First-principles data

We ran M05-2X on AuVF6 (space group R-3, #148) (+3% [0001] uniaxial strain) and found that its calculated Eg^dir is 5.155 eV.

When MgSiO3 post-perovskite (space group Cmcm) (+2.4% uniaxial strain along [100]) is calculated with r2SCAN meta-GGA, the calculated energy gap is 5.6 eV. Measurements on unstrained MgSiO3 (enstatite, Pbca) find a band gap of 8.8 eV (300 K, normal-incidence specular reflectance).

We ran vdW-DF-C09 on zinc(II) sulfide (space group Cmcm, #63) and found that its formation energy from the elements is -0.6 eV/atom. When ZnS (zincblende, F-43m) is measured, the formation enthalpy is -205 kJ/mol (298 K).

When Cu3Au-type TiPt3 (+1% [001] uniaxial strain) is calculated with PET-OMAD-S (machine-learned potential), the mean atomic volume is 15 Å3/atom. In the lab, unstrained TiPt3 (Pm-3m) shows a volume of 14.80 Å³/atom (diffraction).

We ran HSE06 hybrid DFT on CoPtGeSi (space group Pmc21, #26) (+1.8% [001]/[100] shear strain) and found that its DOS within ~0.2 eV of EF is 0.114 states/eV per atom, its energy relative to the unstrained structure is 1.604 meV per atom and its shear stress is 2.069 GPa.

When InGeS3 (space group P-31m) is calculated with r2SCAN+D3(BJ), the formation energy from the elements is -0.6 eV/atom.

When Sr3SnTe4 (space group Pmm2, #25) (+1% [001] uniaxial strain) is calculated with PET-OMat-S (machine-learned potential), the energy relative to the unstrained structure is 0.405 meV per atom and the tension-positive uniaxial stress is 0.361 GPa.

When CoNiCu3 (space group Imm2, #44) is calculated with rMS-RPBEl (remark: doubtful: it includes the strain energy of another functional's geometry), the formation energy from the elements is 0.0 eV/atom.

When Zr3Cr2C2N3 (space group R3m, #160) is calculated with DFT (PBEsol), the mean atomic volume is 11 Å3/atom.

We ran MVS on Nd3FeSn (space group Pm-3m) (on the lattice of Sc3FeSn) (remark: doubtful) and found that its DOS within ~0.2 eV of EF is 1.419 states/eV per atom, its spin polarization P close to the Fermi level is 69.68 % and its largest on-site spin moment is 3.280 μ_B.

We ran HSE06 hybrid DFT on Zr4HfAlN6 (space group C2/m, #12) ((001) biaxial strain, ε = +1%) and found that its calculated energy gap is 0.0 eV.

We ran MACE-MPA-0 (machine-learned potential) on W2IrPt (space group Pmmm) and found that its bulk modulus is 345 GPa.